First-principles data

With GFN1-xTB (tight binding), we obtain for rutile (TiO₂) (-1.5% isotropic strain within the (100) plane) an energy relative to the unstrained cell of 3.297 meV/atom and a mean in-plane stress, positive in tension of -3.775 GPa.
With LDA, we obtain for V3S4Se2 in P-3m1 (+1.5% uniaxial strain along [11-20], other dimensions held) a largest spin moment on one atom of 0.046 μB.
Calculations on a 2D sheet of ordered NbMo₀.₅W₀.₅S₄ (in-plane strain: +0.5%, biaxial) with LDA yield a work function of 6.1 eV.
Calculations on InGa₂N₃ in I4̄m2, tetragonal (ε_[001] = +1%, uniaxial) with PBE0@PBE yield a theoretical band gap of 2.4 eV.
Calculations on wurtzite GaN in P6₃mc, hexagonal (-1.5% isotropic strain within the (0001) plane) with Tersoff (force field) (remark: without LO-TO splitting) yield a highest zone-center phonon frequency of 813 cm-1. In the lab, unstrained GaN (P63mc) shows a highest zone-centre phonon of 692 cm⁻¹ (300 K, inelastic x-ray scattering).
With PBEsol, we obtain for MnP-type NiSi (ε_[010] = -1%, uniaxial) a volume of 12 Å³/atom. In the lab, unstrained NiSi (Pnma) shows a volume of 12.15 Å³/atom (diffraction).
Calculations on MoV3Se8 in C2/m (-0.8% biaxial strain in the (001) plane) with PBEsol yield a density of states within about 0.4 eV of the Fermi level of 0.611 states/eV per atom, a spin polarisation near the Fermi level of 2.05 %, a largest spin moment on one atom of 1.092 μB, an energy relative to the unstrained cell of 1.490 meV/atom and a mean in-plane stress, positive in tension of -1.466 GPa.
With optB88-vdW, we obtain for BaNbMnP₂ in I4̄m2, tetragonal a density of states within about 0.2 eV of the Fermi level of 0.530 states/eV per atom, a spin polarisation near the Fermi level of -25.89 % and a largest spin moment on one atom of 2.233 μB.
Calculations on SnSi3O8 in Pmmm (-2% biaxial strain in the (001) plane) with CHGNet 0.3.0 (machine-learned potential) yield an energy relative to the unstrained cell of 16.66 meV/atom and a mean in-plane stress, positive in tension of -15.43 GPa.
With r2SCAN, we obtain for alpha-Mg₃Sb₂ (-0.75% isotropic strain within the (0001) plane) a lattice constant a of 4.533 Å, a lattice constant c of 7.271 Å, a density of 4.060 g/cm³, a mean distance to the nearest neighbour of 2.865 Å, a shortest distance from Sb to its first shell of neighbours of 2.806 Å and a longest distance from Sb to its first shell of neighbours of 3.100 Å. Experimentally, unstrained Mg3Sb2 (P-3m1) has a density of 3.99 g/cm³. Experimentally, unstrained Mg3Sb2 (α, hP5, P-3m1) has a = 4.58 Å.
Calculations on RbCd₄As₃ in R3̄m, rhombohedral (-1% isotropic strain within the (0001) plane) with PBE yield a strain normal to the (0001) plane of 0.714 %.
With GFN1-xTB (tight binding), we obtain for wurtzite InN in P6₃mc, hexagonal (applied [112̄0]–[0001] shear of +2.25%) a lowest optical phonon at the zone centre (negative if imaginary) of 67.77 cm⁻¹.
Calculations on MgHfSi₂O₇ in C2, monoclinic with PBE yield a hole mass (harmonic mean over directions) of 2.565 m_e.
Calculations on Li₂InPb in Fm3̄m, cubic with AM05 (remark: doubtful) yield a density of states within about 0.2 eV of the Fermi level of 0.367 states/eV per atom and a mean Fermi velocity of 10.78 10⁵ m/s.
With PBEsol, we obtain for TiCo₂Al in P4/mmm, tetragonal (ε_[001] = -0.8%, uniaxial) a mean transverse strain of 0.242 %.
With WC, we obtain for ordered AuGa₁.₇₅Al₀.₂₅ in Amm2, orthorhombic a density of states within about 0.4 eV of the Fermi level of 0.287 states/eV per atom.
Calculations on ordered Al₀.₅In₀.₅GaO₃ in R3, rhombohedral (same cell size and shape as ScInGa₂O₆) with HSE06 yield a theoretical band gap of 3.7 eV.
With PBE0@PBE, we obtain for HfSi₂N₄ in P2₁/m, monoclinic a theoretical band gap of 4.3 eV.
Calculations on La₂NCl₃ in Ibam, orthorhombic (+0.5% isotropic strain within the (001) plane) with PBEsol yield a theoretical smallest direct gap of 3.332 eV.
Calculations on WTiSi₂ in Pmm2, orthorhombic with PBEsol yield a volume of 14 Å³/atom.
With r²SCAN0, we obtain for ordered Cd₀.₂₅Zn₀.₇₅O in R3m, rhombohedral a theoretical smallest direct gap of 2.492 eV. Experiment gives Cd0.25Zn0.75O (alloy, P63mc) a band gap of 2.46 eV (film, near-band-edge luminescence).
Calculations on InH₂F in P4/mmm, tetragonal with SCAN yield a density of states within about 0.2 eV of the Fermi level of 0.058 states/eV per atom.
Calculations on Eu₃NbB₇ in Cmcm, orthorhombic with PBE+U yield a net magnetic moment of 1.9 μB/atom.
With r²SCAN+rVV10, we obtain for Na3V6N11 in P4bm (at 2.5 GPa) a volume of 13 Å³/atom.
Calculations on grattarolaite (Fe3PO7) in R3m with PBEsol (remark: not the ground state) yield a volume of 12 Å³/atom. In experiments on Fe3PO7 (R3m), the volume is 11.54 Å³/atom (diffraction).
Calculations on CoNiGeSi in Pmn2₁, orthorhombic (same cell size and shape as PdNiGeSi) with vdW-DF2 yield a density of states within about 0.2 eV of the Fermi level of 0.421 states/eV per atom.
Calculations on TaAsSi in P3₂12, trigonal with PET-OMat-S (machine-learned potential) yield a formation energy of -0.2 eV/atom.
With PET-OMat-S (machine-learned potential), we obtain for hexagonal HfB₂ (uniaxial [0001] strain of +3%, laterally clamped) an energy relative to the unstrained cell of 11.31 meV/atom and a uniaxial stress, positive in tension of 11.69 GPa.
With MACE-MPA-0 (machine-learned potential), we obtain for ordered InGa₀.₅Al₀.₅O₃ in R3, rhombohedral a formation energy of -2.1 eV/atom.
Calculations on ordered Ge₀.₅Si₀.₅C in P4̄m2, tetragonal with PBE yield a volume of 11 Å³/atom.
Calculations on GaBNP in P-6m2 (at 1 GPa) with HSE06@PBE yield a theoretical smallest direct gap of 1.436 eV.
Calculations on a 2D sheet of ReSSe with PBE yield a density of states within about 0.2 eV of the Fermi level of 0.540 states/eV per atom and a mean in-plane Young's modulus of the sheet of 67.59 N/m.